{"compound": "orthorhombic KLuZnS₃", "space_group": "Cmcm", "method": "DFT-r2SCAN", "average volume per atom [A^3/atom]": 23.9}
{"compound": "monoclinic V₃Mo₈", "space_group": "C2/m", "method": "DFT-r2SCAN", "average volume per atom [A^3/atom]": 14.9}
{"compound": "tetragonal In₃I₂Cl", "space_group": "I4/mmm", "method": "r2SCAN+rVV10", "average volume per atom [A^3/atom]": 37.7}
{"compound": "orthorhombic Mg₂Pd₃Zn₂", "space_group": "Cmmm", "method": "DFT-r2SCAN", "average volume per atom [A^3/atom]": 15.5}
{"compound": "tetragonal rubidium niobate (RbNbO₃)", "space_group": "P4mm", "measured": "RbNbO3 (P-1): volume = 17.24 Å³/atom (diffraction)", "method": "DFT-r2SCAN", "average volume per atom [A^3/atom]": 16.2}
{"compound": "trigonal InPu₂Br₆", "space_group": "P-31m", "method": "r2SCAN+U", "average volume per atom [A^3/atom]": 39.1}
{"compound": "hexagonal Zr₅In", "space_group": "P-62m", "method": "DFT-r2SCAN", "average volume per atom [A^3/atom]": 23.0}
{"compound": "VWSb", "space_group": "I4/mmm", "method": "r2SCAN+rVV10", "average volume per atom [A^3/atom]": 19.1}
{"compound": "orthorhombic BaAgPuTe₃", "space_group": "Cmcm", "method": "r2SCAN+rVV10", "average volume per atom [A^3/atom]": 32.9}
{"compound": "orthorhombic Ag₂PO₄", "space_group": "Fddd", "method": "DFT-r2SCAN", "average volume per atom [A^3/atom]": 12.8}
{"compound": "tetragonal MgMnIr₄Ga₂", "space_group": "P4/mmm", "method": "DFT-r2SCAN", "average volume per atom [A^3/atom]": 13.9}
{"compound": "orthorhombic CsTlCuF₆", "space_group": "Imma", "method": "DFT-r2SCAN", "average volume per atom [A^3/atom]": 17.7}